| Compound | Symmetry | Case | Method | Cell volume per atom [Å³ per atom] | measured |
|---|---|---|---|---|---|
| hcp Cd | P6₃/mmc | -1.5% (101̄0) biaxial strain | CHGNet 0.3.0 (machine-learned potential) | 22.5 | unstrained Cd (P63/mmc): volume = 21.59 Å³/atom (diffraction) |
| SnHfO₄ | Cmmm | - | PBEsol | 12.5 | - |